DFT results

compound, symmetry, system, method, result, lab value
ThCs2Cl6, "Fm-3m, cubic", -, HSE06, calculated least direct gap 6.39 eV, -
Nb2CS2, "P63/mmc, hexagonal", -, PBE, volume 18.4 Å³/atom, Nb2CS2 (P-3m1): volume 15.82 Å³/atom (diffraction)
NiFeO(AsO4), C2/m, -, r2SCAN+U, density 4.41 g/cm³, -
SnTl6I10, "P-31m, trigonal", -, "HSE06, on r2SCAN+rVV10's cells", slope of the HSE06 band gap with the logarithm of the volume 5.14 eV; HSE06 gap's slope with pressure -264.6 meV per GPa, -
ZnIn2Se4 (zinc indium selenide), "I-4, tetragonal", -, HSEsol, calculated band gap 1.89 eV, "band gap 1.82 eV (defect chalcopyrite, photoelectric)"
Co4C, Pm-3m, -, r2SCAN, largest atomic moment 2.22 μB; magnetisation 1.56 T; lead of parallel spins over the best other order 27.7 meV per magnetic atom, -
W2CuYO8, "P-1, triclinic", temperature: 1200, "PET-MAD corrected by r2SCAN, by classical dynamics at 300 K", linear thermal expansion at 300 K in dynamics under a potential corrected by DFT 6.7 10⁻⁶/K, -
IrAgRb2F6, "Fm-3m, cubic", -, r2SCAN, formation energy -2.14 eV/atom, -